MACE-MPA-0+D3(BJ) (machine-learned potential) gives lanthanum indate (P6$_{3}$/mmc, #194) a volume of 15.8 Å³/atom. In the lab, LaInO3 (Pnma) shows a volume of 13.97 Å³/atom (295 K, diffraction).
DFT-PBEsol gives AgCuZn2 (I-4m2) a volume of 13.8 Å³/atom.
DFT-PBEsol predicts that ScHfAu4 (P4/mmm) has a volume of 17.9 Å³/atom.
PET-MAD-S 1.6 (machine-learned potential) gives α-calcium fluoride a volume of 13.5 Å³/atom. In the lab, it shows a volume of 13.58 Å³/atom (diffraction).
PET-OMat-S (machine-learned potential) predicts that Cu3Ga8Ge4 (C2) has a volume of 17.7 Å³/atom.
PET-OMat-S (machine-learned potential) predicts that Mn$_{3}$Al$_{2}$B$_{2}$ (Cmmm, #65) has a volume of 10.2 Å³/atom.
DFT-PBEsol gives CeCoGeH (P4/nmm) a volume of 14.1 Å³/atom. As measured, CeCoGeH (P4/nmm) has a volume of 15.78 Å³/atom (diffraction).
rVV10 predicts that HfPtSe$_{2}$Te$_{2}$ (Cm, #8) has a volume of 26.6 Å³/atom.
SevenNet-0+D3(BJ) (machine-learned potential) gives MgAg$_{2}$SiSSe$_{3}$ (Cm, #8) a volume of 23.8 Å³/atom.
DFT-PBEsol gives Rb$_{2}$CaZn$_{2}$Se$_{4}$ (C2/m, #12) a volume of 27.2 Å³/atom.
r2SCAN+SOC gives Ta4AlSi (I422) a volume of 16.5 Å³/atom.
DFT-PBEsol predicts that Sc2MoSi2 (P4/mbm) has a volume of 16.7 Å³/atom.
DFT (r2SCAN) gives Na$_{3}$TeF (Pm-3m, #221) a volume of 20.2 Å³/atom.
DFT (LDA) gives antimony telluride (C2/m, #12) a volume of 31.5 Å³/atom. As measured, Sb2Te3 (R-3m) has a volume of 31.97 Å³/atom (302 K, diffraction).
PET-OMat-S (machine-learned potential) predicts that In$_{4}$AlN$_{2}$As$_{3}$ (R3m, #160) has a volume of 22.5 Å³/atom.
DFT-PBEsol gives Pd5Au7 (C2/m) a volume of 16.0 Å³/atom.